First-principles data

At the DFT (r2SCAN) level, VCuP (space group Pnma) shows a largest site-resolved magnetic moment of 1.82 μB, a net magnetization of 0.00 T, an unsigned degree of spin polarisation at E_F of 0.0 % and a FM stabilisation energy against the most favourable competing order of -83 meV per magnetic atom.
At the DFT-PBEsol level, Hf2GeP (space group P63/mmc) shows a ρ(300 K) of 58 micro-ohm cm.
According to r²SCAN, averaged at 300 K, CsN2V (space group Fd-3m, cubic) has an average hole effective mass of 0.32 m_e.
At the r²SCAN+rVV10 level, Na3O (space group P-3m1, trigonal) shows a ΔH_f of -0.9 eV/atom.
According to r²SCAN+rVV10, IrLaPtSi2 (space group I-4m2, tetragonal) has a mean atomic volume of 17 Å^3/atom.
At the r²SCAN+rVV10 level, LaH (space group R-3m) shows a largest site-resolved magnetic moment of 0.12 μB, a net magnetization of 0.17 T and an unsigned degree of spin polarisation at E_F of 21 %.
According to r²SCAN+rVV10, gallium monochloride (GaCl) (space group Cmcm, orthorhombic) has a crystal density of 3.69 g/cc, an energy relative to competing phases of 157 meV per atom and a cohesive energy per atom of 2.96 eV/atom.
According to DFT (r2SCAN), LiMoNbO6 (space group R3, rhombohedral) has a magnetic moment per atom of 0.0 Bohr magnetons per atom.
At the r²SCAN+D4 level, AlGaN2 (space group P3m1, trigonal) shows a crystal density of 4.80 g/cc and an energy relative to competing phases of 8 meV per atom.
According to hybrid DFT (HSE06), O4SbTa (space group C2/c, monoclinic) has a calculated E_gap of 3.7 eV. When O4SbTa (phase not stated) is measured, the band gap is 3.7 eV (powder).
According to r²SCAN+rVV10, NbO6VZn (space group Cm, monoclinic) has a ΔH_f of -2.5 eV/atom.
At the r²SCAN, from the optical spectrum level, SrTl4 (space group I4/mmm, tetragonal) shows a plasma frequency ω_p of the free electrons of 5.98 eV.
At the DFT (r2SCAN) level, Cu2NaP2Sr (space group P-6m2, hexagonal) shows a line resistivity at 8 nm linewidth and 300 K (square cross-section, r2SCAN) of 20.5 micro-ohm cm.
At the r²SCAN+rVV10 level, BrH4I3Sr4 (space group Pmm2, orthorhombic) shows a calculated E_gap of 3.8 eV.
At the DFT-PBEsol level, AuCuNi2Sn4 (space group P-3m1, trigonal) shows a magnetic moment per atom of 0.0 Bohr magnetons per atom.
According to DFT (r2SCAN), stannous sulfate (SnSO4) (space group P21/m, monoclinic) has a mean atomic volume of 15 Å^3/atom. Experiment gives SnSO4 (Pnma) a volume of 13.87 Å³/atom (diffraction).